Simulation summary

ordered Sc0.25Ga0.5Al0.25N (space group P-42m), Ge substituting for Sc, 1 in 4 by PBEsol -> lattice parameter a 4.560 angstrom, lattice parameter c 4.516 angstrom, average distance from the dopant site to its 4 nearest neighbors 1.898 angstrom, change in average atomic volume -0.816 %
ordered InTe0.25Se0.25S0.5 (space group P3m1), Cl substituting for Te, 1 in 4 by PBE+D3(BJ) -> lattice parameter a 4.008 angstrom, lattice parameter c 16.59 angstrom, average distance from the dopant site to its 3 nearest neighbors 2.723 angstrom, change in average atomic volume -1.053 %
ordered Ta0.25Nb0.75O2 (space group Cmmm) by PBEsol -> lattice parameter a 6.948 angstrom, lattice parameter b 6.962 angstrom, lattice parameter c 5.787 angstrom, D_calc 6.973 g/cm3, avg. NN distance rNN 2.009 angstrom, minimum nearest-neighbour distance 1.992 angstrom
ordered In0.875Ga0.125As0.125Sb0.875 (space group P1) by PBEsol -> lattice parameter a 4.542 angstrom, lattice parameter b 7.855 angstrom, lattice parameter c 15.01 angstrom
WP2 (space group Cmc21) by PBE -> lattice parameter a 3.188 angstrom, lattice parameter b 11.21 angstrom, lattice parameter c 5.003 angstrom, D_calc 9.128 g/cm3, avg. NN distance rNN 2.280 angstrom, minimum nearest-neighbour distance 2.172 angstrom; vs experiment: a = 3.164, c = 4.98 Å (orthorhombic Cmc2_1, powder X-ray diffraction, on the paper's own axes), density = 9.17 g/cm³ (MoP2 type)
CuPt-ordered In0.5Al0.5P, Si substituting for Al, 1 in 7 by PBEsol -> lattice parameter a 3.996 angstrom, lattice parameter c 19.65 angstrom, average distance from the dopant site to its 4 nearest neighbors 2.315 angstrom, change in average atomic volume -0.719 %
Mg3Zn2O5 (space group C2/m), Ga substituting for Zn, 1 in 6 by LDA -> lattice parameter a 9.887 angstrom, lattice parameter b 2.980 angstrom, lattice parameter c 7.289 angstrom, average distance from the dopant site to its 6 nearest neighbors 2.054 angstrom, change in average atomic volume 1.838 %
AlCu (space group R-3m) by PBE -> lattice parameter a 2.789 angstrom, lattice parameter c 24.98 angstrom, D_calc 5.361 g/cm3, avg. NN distance rNN 2.566 angstrom, minimum nearest-neighbour distance 2.566 angstrom; vs experiment: AlCu (η, C2/m): density = 5.31 g/cm³
K4BePAs (space group R3m) by PBE -> lattice parameter a 5.646 angstrom, lattice parameter c 25.63 angstrom, D_calc 1.910 g/cm3, avg. NN distance rNN 2.782 angstrom, minimum nearest-neighbour distance 1.993 angstrom
YScAlN3 (space group Imm2) by PBEsol -> lattice parameter a 3.142 angstrom, lattice parameter b 4.630 angstrom, lattice parameter c 9.442 angstrom, D_calc 4.905 g/cm3, avg. NN distance rNN 2.153 angstrom, average distance d_avg from Sc to the 6 nearest atoms 2.256 angstrom
Mg2PCl (space group P-6m2) by PBEsol -> lattice parameter a 4.481 angstrom, lattice parameter c 5.163 angstrom, D_calc 2.127 g/cm3, avg. NN distance rNN 2.582 angstrom, minimum nearest-neighbour distance 2.582 angstrom
ordered Ta0.5Nb0.5C (space group P4/mmm), Ti substituting for Ta, 25% Ti by r²SCAN -> lattice parameter a 3.153 angstrom, lattice parameter c 4.461 angstrom, average distance from the dopant site to its 6 nearest neighbors 2.220 angstrom, change in average atomic volume -0.967 %
ScZnInO4 (space group Imma), Ga substituting for Sc, 1 in 4 by PBE -> lattice parameter a 6.257 angstrom, lattice parameter b 6.322 angstrom, lattice parameter c 8.903 angstrom, average distance from the dopant site to its 6 nearest neighbors 2.066 angstrom, change in average atomic volume -1.393 %
In2PAs (space group P3m1), Sn substituting for In (next to 3 As and 1 P), 1 in 18 by PBE -> lattice parameter a 4.303 angstrom, lattice parameter c 6.992 angstrom, average distance from the dopant site to its 4 nearest neighbors 2.653 angstrom, change in average atomic volume 0.605 %
NaScO2 (space group I41/amd), Mg substituting for Sc, 1 in 8 by r²SCAN -> lattice parameter a 4.408 angstrom, lattice parameter c 9.270 angstrom, average distance from the dopant site to its 6 nearest neighbors 2.196 angstrom, change in average atomic volume -0.443 %
TiW2 (space group P-3m1) by PBEsol -> lattice parameter a 4.435 angstrom, lattice parameter c 2.748 angstrom, D_calc 14.74 g/cm3, avg. NN distance rNN 2.707 angstrom, minimum nearest-neighbour distance 2.693 angstrom
ordered W0.5Mo0.5STe (space group P-6m2), As substituting for S, 1 in 8 by rev-vdW-DF2 -> lattice parameter a 3.352 angstrom, lattice parameter c 13.10 angstrom, average distance from the dopant site to its 3 nearest neighbors 2.576 angstrom, change in average atomic volume -0.260 %
Ga2AlAs3 (space group P3m1) by PBEsol -> lattice parameter a 4.024 angstrom, lattice parameter c 19.69 angstrom
Ti (space group Cmcm) by PBE -> lattice parameter a 2.932 angstrom, lattice parameter b 5.084 angstrom, lattice parameter c 4.642 angstrom, D_calc 4.596 g/cm3, avg. NN distance rNN 2.872 angstrom, average distance d_avg from Ti to the 12 nearest atoms 2.903 angstrom; vs experiment: Ti (α, hexagonal, P63/mmc): density = 4.5 g/cm³
chalcopyrite CuInSe2 (space group I-42d) by PBEsol -> lattice parameter a 5.774 angstrom, lattice parameter c 11.59 angstrom; vs experiment: a = 5.789, c = 11.612 Å (chalcopyrite, 298 K)
Sc2InGaN4 (space group P21/m) by PBEsol -> lattice parameter a 5.450 angstrom, lattice parameter b 3.153 angstrom, lattice parameter c 10.46 angstrom
ordered Sn0.125Si0.875C (space group Cm), B substituting for C (site 3 of 8), 1 in 16 by r²SCAN -> lattice parameter a 21.43 angstrom, lattice parameter b 3.143 angstrom, lattice parameter c 5.461 angstrom, average distance from the dopant site to its 4 nearest neighbors 1.966 angstrom, change in average atomic volume 1.370 %
MgW (space group Cmmm), under -1.5% of biaxial strain in the (001) plane by PBEsol -> lattice parameter a 3.294 angstrom, lattice parameter b 4.169 angstrom, lattice parameter c 4.729 angstrom
RuAl (space group P4/mmm), under +3% of biaxial strain in the (001) plane by PBEsol -> lattice parameter a 3.065 angstrom, lattice parameter c 2.898 angstrom
Mo3CrS4Se4 (space group P3m1), Ta substituting for Mo (next to 6 S), 1 in 9 by rVV10 -> lattice parameter a 3.275 angstrom, lattice parameter c 25.23 angstrom, average distance from the dopant site to its 6 nearest neighbors 2.476 angstrom, change in average atomic volume 0.338 %
ZrNi2 (space group Fd-3m), Pt substituting for Ni, 1 in 16 by PBEsol -> lattice parameter a 6.913 angstrom, average distance from the dopant site to its 6 nearest neighbors 2.511 angstrom, change in average atomic volume 1.711 %
PbHfO3 (space group Pnma) by PBEsol -> lattice parameter a 5.782 angstrom, lattice parameter b 8.163 angstrom, lattice parameter c 5.779 angstrom, D_calc 10.56 g/cm3, avg. NN distance rNN 2.171 angstrom, minimum nearest-neighbour distance 2.075 angstrom
Ta2NiS5 (space group Cmcm) by PBE+D3(BJ) -> lattice parameter a 3.365 angstrom, lattice parameter b 11.99 angstrom, lattice parameter c 15.01 angstrom; vs experiment: a = 3.415, b = 12.146, c = 15.097 Å (orthorhombic, earlier experimental structure determination, on the paper's own axes)
ScIn2GaO6 (space group R3), Hf substituting for Sc, 1 in 4 by PBE -> lattice parameter a 5.437 angstrom, lattice parameter c 14.42 angstrom, average distance from the dopant site to its 6 nearest neighbors 2.115 angstrom, change in average atomic volume 1.439 %
TaNb3N4 (space group P-6m2), Hf substituting for Nb (site 2 of 2), 1 in 12 by PBE -> lattice parameter a 2.965 angstrom, lattice parameter c 11.55 angstrom, average distance from the dopant site to its 6 nearest neighbors 2.262 angstrom, change in average atomic volume 0.510 %
ordered Hf0.5Zr0.25Ti0.25N (space group Cmmm), O substituting for N (next to 4 Hf, 1 Ti and 1 Zr), 6.25% O by PBEsol -> lattice parameter a 6.281 angstrom, lattice parameter b 8.890 angstrom, lattice parameter c 3.145 angstrom, average distance from the dopant site to its 6 nearest neighbors 2.286 angstrom, change in average atomic volume 0.038 %
Ta3Sn (space group Pm-3n) by LDA -> lattice parameter a 5.228 angstrom; vs experiment: a = 5.28 Å (A15)